BaGeSi (Pmmm, no. 47) by DFT-r2SCAN -> V/N 28.1 A^3/atom
Cr3GeN (Cmcm, no. 63) by DFT-r2SCAN -> V/N 12.3 A^3/atom [measured: Cr3GeN (P-421m): volume = 11.59 Å³/atom (diffraction)]
ordered Rb1.5Na0.5AgAs (Pm, no. 6) by r²SCAN+rVV10 -> V/N 30.3 A^3/atom
Na2CuHgBr6 (P1) by r²SCAN+rVV10 -> V/N 28.0 A^3/atom
intermetallic BaSr2Au4 (I-42d, no. 122) by DFT-r2SCAN -> V/N 29.7 A^3/atom
intermetallic VNiRh6 (I4/mmm, no. 139) by DFT-r2SCAN -> V/N 13.2 A^3/atom
rubidium silver plutonium oxide (Rb2AgPu3O12) (R-3m, no. 166) by r²SCAN+U -> V/N 17.3 A^3/atom
La4PTe3 (R-3m, no. 166) by r²SCAN+rVV10 -> V/N 32.1 A^3/atom
Li7O2Cl3 (I4/mmm, no. 139) by DFT-r2SCAN -> V/N 12.5 A^3/atom
Nb7V (I4/mmm) by DFT-r2SCAN -> V/N 17.6 A^3/atom
Dy12C6I17 (C2/c) by r²SCAN+rVV10 -> V/N 30.4 A^3/atom
copper nickel iridium oxide (Cu2NiIrO6) (P1, no. 1) by r²SCAN+U -> V/N 10.2 A^3/atom